Computed values

Task: estimate the GFN1-xTB (tight binding) result for Si3C [#160] (-1% [0001] uniaxial strain) (remark: doubtful: it relaxed to a cell whose proportions differ from the given one's by over 8%).
Answer: DOS near EF (about ±0.2 eV) 0.092 states/eV per atom, energy difference ΔE with respect to the unstrained lattice 1.024 meV per atom and σ (uniaxial, tension positive) -2.290 GPa

Task: estimate the PBE+D3(BJ) result for ZrSSe [#164].
Answer: density ρ 4.859 g/cc, average nearest-neighbor distance 2.621 angstrom, a-axis length 3.683 angstrom and mean bond length between the Zr site and its 6 nearest neighbours 2.621 angstrom

Q: What does PBE give for Pb2Si2CGe3 [#38]?
A: The DOS near EF (about ±0.2 eV) is 0.302 states/eV per atom.

Task: estimate the PBEsol result for antiperovskite Cr3GaN [#221].
Answer: DOS near EF (about ±0.2 eV) 1.036 states/eV per atom

Q: What does SevenNet-l3i5 (machine-learned potential) give for Li2C3 [#12]?
A: The formation energy per atom is 0.21 eV per atom.

Q: What does PBEsol give for BaAg4La [#216] (with the lattice vectors of BaMg4La)?
A: The mean bond length between the Ag site and its 6 nearest neighbours is 3.156 angstrom.

Task: estimate the HSE06@PBE result for a 2D form of SnSSe (remark: doubtful).
Answer: electron affinity (EA) 4.92 eV

Task: estimate the PBEsol result for Ti3Nb2CN4 [#160] (-2% [0001] uniaxial strain).
Answer: average lateral strain 0.669 %

In the lab, Sc3BIn (Pm-3m) shows a volume of 18.96 Å³/atom (diffraction).
Task: estimate the PBE result for perovskite-type Sc3BIn.
Answer: atomic volume 20.6 Å³/atom

Task: estimate the PBEsol result for MnCoAs4 [#10].
Answer: formation energy per atom -0.33 eV per atom

Q: What does PBEsol give for InNaO [#123]?
A: The formation energy per atom is -0.96 eV per atom.

Task: estimate the PBEsol result for ordered PbSe0.5S0.5 [#123].
Answer: atomic volume 27.0 Å³/atom